Calculated properties

Calculations on ThCr2Si2-type Co$_2$LaP$_2$ with r2SCAN+rVV10 yield a density of electronic states g(E) within roughly 0.4 eV on either side of the Fermi level of 0.634 states/eV per atom and a maximum spin magnetic moment on a single atom of 0.572 μ_B. As measured, Co2LaP2 (I4/mmm) has an ordered moment of 0.4 μB (tetragonal, for Co).